Compound; Space group; System; measured; Method; Remark; Bulk modulus [GPa]
chalcopyrite zinc germanium arsenide; -; -; -; PBE+D3; -; 67
orthorhombic yttrium barium copper oxide; -; -; bulk modulus = 70.8 GPa (295 K, bulk YBCO with microcracks); r2SCAN+U; -; 122
hcp Ru; P63/mmc; -; bulk modulus = 320.8 GPa (300 K); r2SCAN+D4; -; 346
α-boron suboxide; -; -; bulk modulus = 181 GPa; PBE0; -; 242
calcium metagermanate perovskite; Pnma, no. 62; -; bulk modulus = 194 GPa (orthorhombic perovskite, single crystal, high-pressure single-crystal X-ray diffraction); RPBE; -; 151
EuB6; Pm-3m; -; bulk modulus = 167 GPa (single crystal, 200 K, ultrasonic); AM05; -; 158
antiferroelectric potassium cyanide; -; -; KCN (cubic, Fm-3m): bulk modulus = 14.3 GPa (single crystal, 298 K, derived from single-crystal elastic constants); DFT (r2SCAN); -; 18
chalcopyrite zinc tin arsenide; I-42d, no. 122; -; -; r2SCANh; -; 64
aluminum antimonide; -; on the r2SCAN+rVV10 structure; bulk modulus = 58 GPa (zincblende); AFQMC, under hydrostatic pressure; in a supercell of 8 atoms, carried to the infinite crystal by the RPA; 61
cubic perovskite barium stannate; -; on the r2SCAN structure; bulk modulus = 146 GPa (cubic, ceramic); AFQMC, under hydrostatic pressure; in a supercell of 10 atoms, carried to the infinite crystal by the RPA; 164
NdB6; Pm-3m; -; bulk modulus = 205 GPa (200 K, from elastic constants); rev-vdW-DF2; -; 178
scheelite-type lead tungstate; -; -; bulk modulus = 67 GPa; optB86b-vdW; -; 73